Simulation summary

crystal  symmetry  system  functional  mean atomic volume [Å³ per atom]  experimental value
Ni4Co4CN  P4/mmm  -  DFT-PBEsol  10.0  -
t-HfO$_2$  -  -  DFT-PBEsol  10.9  HfO2 (P21/c): volume = 11.53 Å³/atom (diffraction)
trigonal Cd$_2$Hg$_2$S$_3$Se  P3m1  -  WC  26.0  -
MoSeTe  P-6m2  +1% biaxial strain in the (0001) plane  PET-OMat-S+D3(BJ) (machine-learned potential)  22.2  -